* ordered Co2Hf0.5Zr0.5Ge2 in No. 65: DFT (PBE) D(E) averaged from about 0.2 eV below to about 0.2 eV above EF 0.666 states/eV per atom
* As2 In7 P5 in No. 44, Imm2 site ordering, fraction of unlike pairs = 48%: PET-OMat-S (machine-learned potential) formation energy -0.23 eV per atom
* In1 Li2 O4 Sc1 in No. 119: HSEsol calculated direct gap Eg,dir 4.954 eV
* Co1 Mn1 Ni6 in No. 166: PET-OMat-S (machine-learned potential) formation energy 0.06 eV per atom
* Bi1 Na3 O4 in No. 121: DFT (PBE) incompressibility 40 GPa
* Al4 Ir1 Pt3 in No. 146, +2% uniaxial deformation along [0001]: DFT (PBEsol) D(E) averaged from about 0.2 eV below to about 0.2 eV above EF 0.469 states/eV per atom, strain energy Es 3.439 meV per atom, longitudinal stress in uniaxial tension (+) or compression (−) 3.740 GPa
* Hf1 Nb1 O6 Sr2 in No. 123: r²SCAN+D3(BJ)-ATM calculated band gap 0.00 eV
* KLiTe2 in P63/mmc, at 1.5 GPa: PW91 (remark: without LO-TO splitting) top zone-centre optical mode 196 1/cm
* rutile WO2 in P42/mnm: DFT (PBE) formation energy -1.91 eV per atom; vs lab value: WO2 (P21/c): formation enthalpy = -589.5 kJ/mol (298.15 K)
* Co1 Ge1 Pt3 Si3 in No. 6: PET-OMat-S (machine-learned potential) incompressibility 168 GPa
* ordered Ge0.5Si2.5C in No. 25, +1% biaxial (001) strain at constant perpendicular cell length: GFN1-xTB (tight binding) strain energy Es 2.976 meV per atom, average in-plane stress (σxx + σyy)/2 (tensile > 0) 2.904 GPa
* Ir1 Mn2 Pd1 in No. 12, +2% biaxial (001) strain at constant perpendicular cell length: DFT (PBE) calculated band gap 0.00 eV
* Al1 Fe1 La2 O6 in No. 148: DFT (PBEsol) V/N 10.8 Å³/atom
* Ba4 Bi3 K1 O1 in No. 140, at the lattice parameters of KBa4Sb3O: DFT (PBE) Voigt–Reuss–Hill shear modulus 17.29 GPa, Hill-averaged Young's modulus 43.20 GPa, elastic modulus C11 52.49 GPa, elastic modulus C12 14.34 GPa, elastic modulus C13 19.01 GPa
* Fe2 Ir1 Os1 Ta4 in No. 166, -2.4% uniaxial deformation along [0001]: DFT (r2SCAN) D(E) averaged from about 0.2 eV below to about 0.2 eV above EF 0.619 states/eV per atom, spin polarization ratio near the Fermi energy 38.06 %, max. atomic spin moment ms 2.114 Bohr magnetons, strain energy Es 7.555 meV per atom, longitudinal stress in uniaxial tension (+) or compression (−) -6.680 GPa
* trigonal Se in No. 154, -2% isotropic strain within the (0001) plane: PET-MAD-S 1.6+D3(BJ) (machine-learned potential) (remark: doubtful: it relaxed to a cell whose proportions differ from the given one's by over 8%) V/N 26.6 Å³/atom; vs lab value: unstrained Se (P3121): volume = 27.26 Å³/atom (diffraction)